[DFT-r2SCAN] Ba4YIr3O12 [No. 12]: formation energy = -2.24 eV/atom
[DFT-r2SCAN] ScCo2In [No. 51]: formation energy = -0.28 eV/atom
[DFT-r2SCAN] Hf5Co2Te2 [Cmcm]: formation energy = -0.53 eV/atom
[DFT-r2SCAN] ScVRh2Sb2 [No. 31]: formation energy = -0.82 eV/atom
[DFT-r2SCAN] Y5Sc4In4 [No. 87]: formation energy = -0.42 eV/atom
[r²SCAN+rVV10] La8Ir3Te4S [No. 166]: formation energy = -1.51 eV/atom
[r²SCAN+rVV10] Cs2GdYS4 [No. 164]: formation energy = -2.16 eV/atom
[r²SCAN+U+rVV10] CeAg2CuCl8 [P-1]: formation energy = -1.28 eV/atom
[DFT-r2SCAN] CaAl [No. 57]: formation energy = -0.28 eV/atom
[DFT-r2SCAN] ScTaSbO6 [No. 102]: formation energy = -2.69 eV/atom
[DFT-r2SCAN] K2NpF6 [No. 71]: formation energy = -3.66 eV/atom
[r²SCAN+rVV10] CsBi2Br7 [P-1]: formation energy = -1.10 eV/atom
[DFT-r2SCAN] Lu5Sn3O [P63/mcm]: formation energy = -1.30 eV/atom
[DFT-r2SCAN] Rh5Pt6Cu [Immm]: formation energy = -0.04 eV/atom
[DFT-r2SCAN] Ca4Pd3Zn [I4/mcm]: formation energy = -0.57 eV/atom
[DFT-r2SCAN] Ti4AuC2S [No. 187]: formation energy = -1.07 eV/atom
[DFT-r2SCAN] Fe2NiCu [No. 99]: formation energy = 0.03 eV/atom
[DFT-r2SCAN] Pd2CuAu3 [No. 65]: formation energy = -0.10 eV/atom
[DFT-r2SCAN] Sr3LaNb3O12 [No. 146]: formation energy = -3.28 eV/atom
[DFT-r2SCAN] YCoZn4 [No. 51]: formation energy = -0.21 eV/atom
[DFT-r2SCAN] InGa6Sn [No. 38]: formation energy = 0.13 eV/atom
[DFT-r2SCAN] CaAg2As2 [I4/mmm]: formation energy = -0.45 eV/atom
[DFT-r2SCAN] MnPd4Pt2 [No. 1]: formation energy = -0.22 eV/atom
[DFT-r2SCAN] Ti2Cu3 [No. 129]: formation energy = -0.14 eV/atom [experiment: formation enthalpy -46.8 kJ/mol (calorimetry)]
[DFT-r2SCAN] ordered Ag3In0.5Ga0.5 [No. 148]: formation energy = 0.02 eV/atom
[DFT-r2SCAN] AgRhF6 [Fm-3m]: formation energy = -1.52 eV/atom
[DFT-r2SCAN] CrCu5Ga2 [No. 123]: formation energy = -0.04 eV/atom
[DFT-r2SCAN] CsLiOsH6 [Cm]: formation energy = -0.25 eV/atom
[DFT-r2SCAN] YMgGa3 [No. 63]: formation energy = -0.53 eV/atom
[DFT-r2SCAN] Dy2HgO4 [No. 12]: formation energy = -2.93 eV/atom
[DFT-r2SCAN] Sr2AgGa4Sn3 [No. 115]: formation energy = -0.34 eV/atom
[DFT-r2SCAN] ScPd6Au2 [No. 136]: formation energy = -0.47 eV/atom